DFT results

- B1 aluminum nitride, uniaxial [001] strain of +1.5%, laterally clamped: rVV10 calculated minimum direct energy gap 4.865 eV; vs measured: AlN (F-43m): smallest direct gap = 5.93 eV (film, spectroscopic ellipsometry)
- monoclinic Sr4MgZnSb4 (space group Cm, monoclinic): evGW0@r2SCAN calculated minimum direct energy gap 1.508 eV
- ZnS (space group P3m1), at 4 GPa: HSE06 calculated minimum direct energy gap 3.511 eV; vs measured: ZnS (cubic, F-43m) at ambient pressure: band gap = 3.68 eV (298 K)
- Pb4GeSe3Te2 (space group R-3m): HSE06 calculated minimum direct energy gap 0.685 eV, directionally averaged hole effective mass (harmonic mean) 0.116 m₀
- monoclinic C2H6Cd (space group P21/c, monoclinic): SCAN0 calculated minimum direct energy gap 5.810 eV
- hexagonal BaPdO3 (space group P63mc, hexagonal), fixed CaPdO3 cell: MGGAC calculated minimum direct energy gap 2.500 eV
- Fe4Si3Ge3 (space group C222), -0.75% uniaxial strain along [001]: HSE06 calculated minimum direct energy gap 0.737 eV
- monoclinic hafnium tetrachloride (HfCl4) (space group P2/c, monoclinic), (001)-plane biaxial strain: +2%: HSE06@PBE calculated minimum direct energy gap 5.487 eV
- monoclinic C10Br8N2 (space group P21/c, monoclinic): HSE06+D3(BJ) calculated minimum direct energy gap 3.480 eV, directionally averaged hole effective mass (harmonic mean) 3.459 m₀
- monoclinic YScO4 (space group Cm, monoclinic), (001)-plane biaxial strain: +0.5%: r2SCAN calculated minimum direct energy gap 4.053 eV
- monoclinic Cs3RhF6 (space group C2/m, monoclinic), uniaxially strained by -2% along [010]: r2SCAN calculated minimum direct energy gap 2.761 eV
- rhombohedral Pb7Se3Te4 (space group R-3m, rhombohedral): HSE06 calculated minimum direct energy gap 1.035 eV
- Sn2BiNbO6 (space group R3), +4.5% uniaxial strain along [11-20], other dimensions held: LC-ωPBE calculated minimum direct energy gap 8.031 eV
- rhombohedral RbBaCl3 (space group R-3, rhombohedral): GW (G0W0@r2SCAN) calculated minimum direct energy gap 8.103 eV
- monoclinic Cd8SeS3Te4 (space group Pm, monoclinic), pressure: 4 GPa: HSE06 calculated minimum direct energy gap 0.939 eV
- orthorhombic MgHg3S2Se2 (space group Fmm2, orthorhombic), fixed MgCd3S2Se2 cell: r2SCAN calculated minimum direct energy gap 0.532 eV
- C8H8N4O2 (space group P21/c), at 1 GPa: HSE06+D3 calculated minimum direct energy gap 5.654 eV
- tetragonal MgCdSe2 (space group P4/mmm, tetragonal): HSE06 calculated minimum direct energy gap 1.431 eV, Voigt–Reuss–Hill shear modulus 37.89 GPa, E_VRH 95.88 GPa, stiffness matrix element C11 118.7 GPa, stiffness matrix element C12 43.62 GPa, stiffness matrix element C13 41.83 GPa
- monoclinic Mg2PbSnS4 (space group P2/m, monoclinic): HSE06 calculated minimum direct energy gap 1.525 eV
- orthorhombic BTe (space group Fmm2, orthorhombic): rev-vdW-DF2 calculated minimum direct energy gap 2.292 eV
- orthorhombic MgHgZn2Te4 (space group Amm2, orthorhombic), (010)-plane biaxial strain: -2%: r2SCAN calculated minimum direct energy gap 0.949 eV
- trigonal ScInAl2O6 (space group P-3m1, trigonal): r2SCAN calculated minimum direct energy gap 3.810 eV
- monoclinic CdAl4As2P2S (space group Pm, monoclinic), (001)-plane biaxial strain: -0.75%: HSE06 calculated minimum direct energy gap 2.300 eV, E_strain 1.377 meV atom⁻¹, average in-plane stress (tensile positive) -1.272 GPa
- triclinic C6H8N10O10 (space group P-1, triclinic), (001)-plane biaxial strain: -0.5%: MS0 calculated minimum direct energy gap 2.749 eV
- trigonal Mg2CdZnS4 (space group P3m1, trigonal), (0001)-plane biaxial strain: +1.2%: DSH calculated minimum direct energy gap 3.736 eV
- trigonal Ba3Ca2Nb4O15 (space group P3m1, trigonal): TASK calculated minimum direct energy gap 3.712 eV
- CdMg4Se3Te2 (space group Cm): HISS calculated minimum direct energy gap 2.888 eV, directionally averaged hole effective mass (harmonic mean) 0.557 m₀
- triclinic C6H16O14 (space group P-1, triclinic), (001)-plane biaxial strain: -1.5%: HISS calculated minimum direct energy gap 8.097 eV, directionally averaged hole effective mass (harmonic mean) 1.655 m₀
- tetragonal Nb2Co2SiGe (space group P-4m2, tetragonal), uniaxially strained by +1.2% along [001]: WC calculated minimum direct energy gap 1.244 eV
- tetragonal InAl4As4Sb (space group I-4m2, tetragonal): EV93 calculated minimum direct energy gap 1.366 eV
- KGaTe2 (space group I-42d): rSCAN calculated minimum direct energy gap 1.784 eV
- tetragonal Ti2RuNiAs2 (space group I-42d, tetragonal): HSE12s calculated minimum direct energy gap 0.851 eV